Computed values

PBE0 run on Ba₃Na₅O₆Rb (#11) finished: volume = 19.3 Å³/atom
B3LYP run on FO₁₅Pt₇Rh (#144) finished: volume = 10.2 Å³/atom
r2SCAN run on CoCu₂Ga₇ (#128) finished: volume = 14.6 Å³/atom
r2SCAN run on ordered CsRbBa₀.₅Sr₀.₅ThO₄ (#3) finished: volume = 21.1 Å³/atom
r²SCAN+rVV10 run on Li₆MgNa₆O₇ (#148) finished: volume = 12.7 Å³/atom
r2SCAN run on Cu3WAsSe3 (Cmc21), no spin finished: volume = 21.9 Å³/atom
r2SCAN run on CaIrIn2 (Pnma) finished: volume = 22.4 Å³/atom
r2SCAN run on BBaCuLaO₅ (#100) finished: volume = 13.0 Å³/atom; vs lab value: volume = 12.96 Å³/atom (diffraction)
HSE06 run on PbMn3InAl7Te16 (P1) finished: volume = 33.1 Å³/atom
r2SCAN run on CuNi₂Ti (#194) finished: volume = 12.1 Å³/atom
r²SCAN+rVV10 run on Br₁₈Cs₆GaPb₅ (#2) finished: volume = 38.4 Å³/atom
r2SCAN run on Co₂NOsTa₃ (#227), no spin finished: volume = 13.0 Å³/atom
r2SCAN run on MoN₆Zr₃ (#206) finished: volume = 12.5 Å³/atom
r2SCAN run on CoMn₃Ti₂V₂ (#166) finished: volume = 13.7 Å³/atom
r2SCAN run on HLuO₂ (#62) finished: volume = 12.6 Å³/atom
r2SCAN run on AlO₄Ru (#65) finished: volume = 9.8 Å³/atom
r2SCAN run on Al₄O₁₆V₇ (#166) finished: volume = 10.2 Å³/atom
r2SCAN run on ScNbFeAl3 (P-3m1) finished: volume = 16.0 Å³/atom
r2SCAN run on Al₁₆Gd₁₂O₄₈Si₃ (#146) finished: volume = 11.2 Å³/atom
r2SCAN run on LuPSe (#62) finished: volume = 20.1 Å³/atom
r2SCAN run on BCo₂Mn (#62) finished: volume = 9.8 Å³/atom
HSEsol run on Mg16Cd7Sb2Te23 (P1) finished: volume = 33.5 Å³/atom
r2SCAN run on O₆Pb₂Zr (#136) finished: volume = 13.7 Å³/atom
r²SCAN+rVV10 run on BeMg₂Te₄Zn (#8) finished: volume = 29.2 Å³/atom